Task: estimate the revPBE result for Cd2BiTaO6 (space group R-3) (-1% equibiaxial strain in (0001)).
Answer: calculated band gap Eg 2.11 eV

Task: estimate the HSEsol result for Mg3SeTe2 (space group P3m1).
Answer: calculated band gap Eg 2.58 eV

Q: What does PBE+D3(BJ) give for NaLiS2 (space group P3m1) (+1.5% equibiaxial strain in (0001))?
A: The calculated band gap Eg is 1.30 eV.

Q: What does HSE06@PBE give for WMoS2Se2 (space group P3m1) (+2% uniaxial deformation along [11-20], cell otherwise fixed)?
A: The calculated band gap Eg is 1.17 eV.
In experiments on WMoS2Se2 (alloy, P63/mmc), the optical gap is 1.74 eV (nanostructure, UV-Vis absorbance).

Q: What does r2SCAN give for TaNbP2 (space group Pmm2) (under uniaxial strain of -0.5% in the [100] direction)?
A: The calculated band gap Eg is 0.00 eV.

Q: What does HSE03 give for a sheet of Bi5SbS9 (+1% biaxial strain in its plane)?
A: The calculated band gap Eg is 1.20 eV.

Task: estimate the WC result for Ca2NbSnO6 (space group I4/m).
Answer: calculated band gap Eg 0.00 eV

Task: estimate the LAK result for HfZr3Se8 (space group P-43m).
Answer: calculated band gap Eg 0.96 eV

Q: What does mBJ give for Zn2SnSiO6 (space group R3) (+3% equibiaxial strain in (0001))?
A: The calculated band gap Eg is 3.41 eV.

Task: estimate the rSCAN result for Cs2CO3 (space group P6_3/mcm) (in the unit cell of Tl2CO3).
Answer: calculated band gap Eg 3.79 eV

Task: estimate the HSE06@PBE result for InGa7P8 (space group P3m1) (+1% equibiaxial strain in (0001)).
Answer: calculated band gap Eg 1.61 eV

Q: What does HSE06@PBE give for spinel Sn3N4?
A: The calculated band gap Eg is 1.55 eV.
Experimentally, it has a band gap of 1.6 eV (powder, soft X-ray absorption and emission spectroscopy).